## tetragonal bismuth oxychloride (P4/nmm), +2% uniaxial deformation along [001]
PBE+D3(BJ) results
lattice constant a: 3.894 Å
lattice constant c: 7.475 Å
density: 7.629 g/cm³
mean distance to the nearest neighbour: 2.575 Å
shortest distance from O to its first shell of neighbours: 2.330 Å
longest distance from O to its first shell of neighbours: 2.330 Å
observed: unstrained BiOCl (bismoclite, P4/nmm): density = 7.5 g/cm³; unstrained BiOCl (tetragonal, P4/nmm): a = 3.883, c = 7.347 Å

## Ge5Si3 (Cm)
DFT-PBEsol results
lattice constant a: 13.10 Å
lattice constant b: 3.953 Å
lattice constant c: 6.843 Å
density: 4.259 g/cm³
mean distance to the nearest neighbour: 2.397 Å
β of the conventional cell: 100.1 °

## FeCoB (Amm2), +3% uniaxial strain along [100]
DFT-PBE results
lattice constant a: 7.310 Å
lattice constant b: 4.170 Å
lattice constant c: 7.042 Å
density: 7.772 g/cm³
mean distance to the nearest neighbour: 2.106 Å
shortest distance from Fe to its first shell of neighbours: 2.139 Å

## BaPb2Zr3O9 (Amm2), +2% uniaxial strain along [100]
DFT-PBEsol results
lattice constant a: 12.69 Å
lattice constant b: 5.853 Å
lattice constant c: 5.941 Å
density: 7.294 g/cm³
mean distance to the nearest neighbour: 2.148 Å
shortest distance from Pb to its first shell of neighbours: 2.354 Å

## AgGaSSe (Cc)
DFT-PBEsol results
lattice constant a: 8.172 Å
lattice constant b: 8.190 Å
lattice constant c: 6.710 Å
density: 5.323 g/cm³
mean distance to the nearest neighbour: 2.370 Å
β of the conventional cell: 126.7 °

## WMoGeSi3 (Amm2), +1% equibiaxial strain in (100)
DFT-PBEsol results
lattice constant a: 4.546 Å
lattice constant b: 4.607 Å
lattice constant c: 7.987 Å
density: 8.669 g/cm³
mean distance to the nearest neighbour: 2.613 Å
shortest distance from Si to its first shell of neighbours: 2.599 Å

## SnSb2Se2Te2 (R-3m), -0.8% biaxial strain in the (0001) plane
DFT-r2SCAN results
lattice constant a: 4.224 Å
lattice constant c: 38.68 Å
density: 6.464 g/cm³
mean distance to the nearest neighbour: 2.963 Å
shortest distance from Sb to its first shell of neighbours: 2.990 Å
longest distance from Sb to its first shell of neighbours: 3.212 Å

## FeOs2VO8 (Cmcm)
PBE+U results
lattice constant a: 5.772 Å
lattice constant b: 13.75 Å
lattice constant c: 6.564 Å

## C15 HfW2 (Fd-3m), +1% uniaxial strain along [111]
DFT-PBE results
lattice constant a: 7.629 Å
density: 16.34 g/cm³
mean distance to the nearest neighbour: 2.844 Å
shortest distance from Hf to its first shell of neighbours: 3.150 Å
longest distance from Hf to its first shell of neighbours: 3.331 Å
mean transverse strain: -0.292 %
observed: unstrained HfW2 (Cu2Mg type, Fd-3m): density = 17.03 g/cm³; unstrained HfW2 (MgCu2 type, Fd-3m): a = 7.556 Å

## Li2VOF5 (P31)
PBE+U results
lattice constant a: 4.961 Å
lattice constant c: 13.42 Å

## SrScCu10 (P6/mmm), at 8 GPa
DFT-PBE results
lattice constant a: 4.944 Å
lattice constant c: 8.039 Å
density: 7.495 g/cm³
mean distance to the nearest neighbour: 2.516 Å
shortest distance from Cu to its first shell of neighbours: 2.437 Å
longest distance from Cu to its first shell of neighbours: 2.493 Å

## NiCu (C2/m)
DFT-PBE results
lattice constant a: 8.333 Å
lattice constant b: 2.516 Å
lattice constant c: 4.382 Å
density: 8.972 g/cm³
mean distance to the nearest neighbour: 2.477 Å
β of the conventional cell: 99.96 °

## Pt6GeIn (P4/mmm), at 1.5 GPa
DFT-PBEsol results
lattice constant a: 3.945 Å
lattice constant c: 7.880 Å
density: 18.39 g/cm³
mean distance to the nearest neighbour: 2.757 Å
mean distance from the In site to its 12 nearest neighbours: 2.817 Å

## Sr2MgWO6 (I4/m), -0.5% uniaxial strain along [001]
DFT (LDA) results
lattice constant a: 5.505 Å
lattice constant c: 7.863 Å
density: 6.681 g/cm³
mean distance to the nearest neighbour: 2.052 Å
shortest distance from O to its first shell of neighbours: 1.914 Å
longest distance from O to its first shell of neighbours: 2.030 Å
observed: unstrained Sr2MgWO6 (I4/m): a = 5.588, c = 7.949 Å (295 K, X-ray diffraction)

## LuPb2AsO6 (P4/mmm), at 20 GPa
DFT-r2SCAN results
lattice constant a: 4.004 Å
lattice constant c: 7.566 Å
density: 10.41 g/cm³
mean distance to the nearest neighbour: 2.048 Å
longest distance from O to its first shell of neighbours: 2.002 Å
change in volume: -10.25 %

## CdSnO2 (P4mm)
PBE+D3(BJ) results
lattice constant a: 3.935 Å
lattice constant c: 4.349 Å
density: 6.487 g/cm³
mean distance to the nearest neighbour: 2.207 Å
shortest distance from O to its first shell of neighbours: 2.199 Å
longest distance from O to its first shell of neighbours: 2.231 Å

## cubic perovskite lead metastannate (Pm-3m)
DFT-r2SCAN results
lattice constant a: 4.081 Å
density: 9.136 g/cm³
mean distance to the nearest neighbour: 2.209 Å
observed: PbSnO3 (phase not stated): density = 8.1 g/cm³

## ordered Zr0.2Ti0.8N (I4/m), +1% equibiaxial strain in (001)
DFT-r2SCAN results
lattice constant a: 6.894 Å
lattice constant c: 4.318 Å
density: 5.708 g/cm³
mean distance to the nearest neighbour: 2.111 Å
shortest distance from Ti to its first shell of neighbours: 2.099 Å
longest distance from Ti to its first shell of neighbours: 2.210 Å

## FeCoNi2 (Pmmm)
DFT-PBEsol results
lattice constant a: 2.440 Å
lattice constant b: 3.550 Å
lattice constant c: 4.889 Å
density: 9.103 g/cm³
mean distance to the nearest neighbour: 2.423 Å
shortest distance from Ni to its first shell of neighbours: 2.405 Å

## Sc2InN3 (C2/m), -0.8% equibiaxial strain in (001)
DFT (LDA) results
lattice constant a: 10.42 Å
lattice constant b: 3.150 Å
lattice constant c: 9.043 Å
density: 6.118 g/cm³
mean distance to the nearest neighbour: 2.189 Å
shortest distance from Sc to its first shell of neighbours: 2.159 Å

## La2V2O9 (C2/m)
DFT-PBEsol results
lattice constant a: 14.98 Å
lattice constant b: 3.709 Å
lattice constant c: 6.407 Å
density: 5.122 g/cm³
mean distance to the nearest neighbour: 1.912 Å
β of the conventional cell: 107.5 °

## ordered W0.25Mo0.75S2 (P-6m2), -1% equibiaxial strain in (0001)
PBE+D3(BJ) results
lattice constant a: 3.119 Å
lattice constant c: 24.29 Å
density: 5.909 g/cm³
mean distance to the nearest neighbour: 2.395 Å
shortest distance from Mo to its first shell of neighbours: 2.393 Å
longest distance from Mo to its first shell of neighbours: 2.393 Å

## InCrV2O8 (C2/m), -1% equibiaxial strain in (001)
DFT-PBEsol results
lattice constant a: 8.280 Å
lattice constant b: 5.564 Å
lattice constant c: 6.406 Å
density: 4.464 g/cm³
mean distance to the nearest neighbour: 1.762 Å
shortest distance from V to its first shell of neighbours: 1.664 Å

## Ba2ZrTiO6 (Amm2), +1% biaxial strain in the (100) plane
DFT-PBE results
lattice constant a: 8.092 Å
lattice constant b: 5.976 Å
lattice constant c: 6.024 Å
density: 5.811 g/cm³
mean distance to the nearest neighbour: 2.133 Å
shortest distance from Ba to its first shell of neighbours: 2.824 Å